Simulation summary

1. ordered Sc0.75Al0.25N [#139]: PBEsol mean atomic volume 11 Å3/atom
2. TiSnSe4 [P2/m]: vdW-DF2 (remark: doubtful: it includes the strain energy of another functional's geometry) formation enthalpy -0.6 eV per atom
3. VSSe [#186], nanosheet, 1L: PBE+D3(BJ) energy of cleavage 0.6 J m⁻²
4. AgNO2 [#44], neutral vacancy on the N sublattice, supercell size: 32 atoms: rev-vdW-DF2 (remark: doubtful) calculated largest spacing between adjacent energy levels near the Fermi level 0.284 eV
5. ordered Ga0.5Al0.5P(010) surface [#26], t_film = 20.0 Å: revPBE+D3(BJ) (remark: doubtful: it includes the strain energy of another functional's geometry) surface energy σ 1.2 J m⁻²
6. AlInS3(11-20) surface [#161], t_film = 9.5 Å: LDA conduction band minimum below the vacuum level 5.0 eV
7. Sn2ZnNi(10-10) surface [#164], t_film = 14.7 Å: PBE WF 4.3 eV
8. orthorhombic RuB2(100) surface, t_film = 5.7 Å: LDA WF 5.4 eV
9. TiHfCSi [#26], S substitutional on C, 1 out of 8: PBE average DOS within approximately ±0.4 eV of the Fermi level 0.402 states/eV per atom
10. Si3CGe2 [#8], P substitutional on C (site 1 of 2), 1 out of 6: r2SCAN ΔE_sub -1.3 eV
11. InGa2As2Bi [P3m1], (11-20) surface, 8.6 Å film: PBE VBM depth below vacuum 4.5 eV
12. zincblende AlAs [#216], S substitutional on As, 1 out of 16: LDA (remark: doubtful) net spin magnetisation per cell 0.000 Bohr magnetons, largest atomic spin magnetic moment 0.000 Bohr magnetons
13. SnGe2N4(010) surface [#11], t_film = 8.0 Å: PBEsol surface energy σ 1.8 J m⁻²
14. 3R-MoS2 [#160], Ta substitutional on Mo, 1 out of 12: r2SCAN+D3(BJ) unit-cell parameter a 3.191 Å, lattice parameter c 18.15 Å, mean distance between the dopant and its 6 nearest neighbours 2.436 Å, relative change in volume per atom -0.163 %
15. MoSeTe [#160], nanosheet, 1L: PBE+D3(BJ) (remark: doubtful) VBM depth below vacuum 5.5 eV
16. SnSeS [#74]: PET-MAD-S 1.6 (machine-learned potential) formation enthalpy -0.5 eV per atom
17. zinc-blende GaP [F-43m], (110) surface, 13.5 Å film: PBEsol conduction band minimum below the vacuum level 4.5 eV [experimental value: electron affinity 3.74 eV ((110) face, photoemission ionisation energy less the band gap)]
18. Cs2SnI6 [Fm-3m], (111) surface, 13.9 Å film: HSE06@PBE conduction band minimum below the vacuum level 5.2 eV
19. GeO, nanosheet: LDA VBM depth below vacuum 5.9 eV
20. ordered Zr0.5Ti0.5Si [#26]: PBEsol mean atomic volume 16 Å3/atom
21. CoCu2O3(100) surface [#59], t_film = 5.7 Å: PBE (remark: not the ground state) WF 5.9 eV
22. PbMgLi2 [#225], neutral vacancy on the Pb sublattice, 32 atoms per supercell, pure elements as reference: PBEsol+D3(BJ) (remark: doubtful: it includes the strain energy of another functional's geometry) formation enthalpy 2.3 eV
23. InAgRbCsBr6 [#216], Ca substitutional on Ag, 1 out of 4: PBEsol unit-cell parameter a 10.98 Å, mean distance between the dopant and its 6 nearest neighbours 2.778 Å, relative change in volume per atom 2.738 %
24. MoPI [#186], nanosheet, 5-layer: PBE+D3(BJ) average DOS within approximately ±0.2 eV of the Fermi level 0.337 states/eV per atom
25. Ba2OI2 [Ibam], Se substituting for I, 25% Se: SCAN net spin magnetisation per cell 1 Bohr magnetons, largest atomic spin magnetic moment 0.469 Bohr magnetons
26. NiCo2Fe3 [#10]: EAM (force field) (remark: doubtful: it relaxed to a cell whose proportions differ from the given one's by over 8%) mean atomic volume 11 Å3/atom
27. cubic InN(110) surface, t_film = 5.3 Å: PBE VBM depth below vacuum 5.1 eV
28. W2TeMoO12 [#47]: PBE (remark: doubtful: the gap is so narrow that the bands may be inverted) electron band mass 0.22 m₀
29. PbCdS2 [R-3m], (11-20) surface, 4.0 Å film: HSE06@PBE calculated band-gap energy 2.8 eV
30. TiO2, (001) thin film, ~9 Å thick, outermost O replaced by S: HSE06 conduction band minimum below the vacuum level 4.7 eV
31. ordered Hg0.5Zn0.5Se [#186]: PBEsol unit-cell parameter a 4.146 Å, lattice parameter c 13.71 Å, mass density 6.898 g cm⁻³, mean nearest-neighbour distance 2.496 Å, shortest nearest-neighbor distance 2.429 Å
32. SnO2 [#154]: PBE unit-cell parameter a 5.482 Å, lattice parameter c 6.383 Å, mass density 4.519 g cm⁻³, mean nearest-neighbour distance 1.968 Å, shortest nearest-neighbor distance 1.968 Å [experimental value: SnO2 (tetragonal, P42/mnm): density 7 g/cm³]